Simulation summary

ScCuSSe(100) surface (space group C2/m), 6.2 Å slab by DFT-HSE06 → calculated smallest valence-to-conduction band gap at the same k-point 1.746 eV
CoTeBr (space group C2/m), 2D slab, 2-layer stack by DFT-HSE06 → calculated smallest valence-to-conduction band gap at the same k-point 1.884 eV
CsAuSe3(001) surface (space group C2/c), 14.1 Å slab by DFT-HSE06 → calculated smallest valence-to-conduction band gap at the same k-point 2.467 eV
HgGa2Po4(101) surface (space group I-42m), 16.5 Å slab by HISS+SOC → calculated smallest valence-to-conduction band gap at the same k-point 0.413 eV
InCu3O2 (space group Cmce) by DFT-HSE06 → calculated smallest valence-to-conduction band gap at the same k-point 1.001 eV
copper indium telluride(100) surface (space group Pmn2_1), 8.8 Å slab by HISS+SOC → calculated smallest valence-to-conduction band gap at the same k-point 1.458 eV [lab value: bulk CuInTe2 (I-42d): band gap 1.06 eV]
Rb2NiSb2, thin film exposing the (100) face, thickness ≈ 7 Å, indices referred to the ordered cell, As substituted for the outermost Sb by HSE12 → calculated smallest valence-to-conduction band gap at the same k-point 1.981 eV
Ca4PbTe5 (space group I4/mmm) by DFT-PBEsol → calculated smallest valence-to-conduction band gap at the same k-point 1.238 eV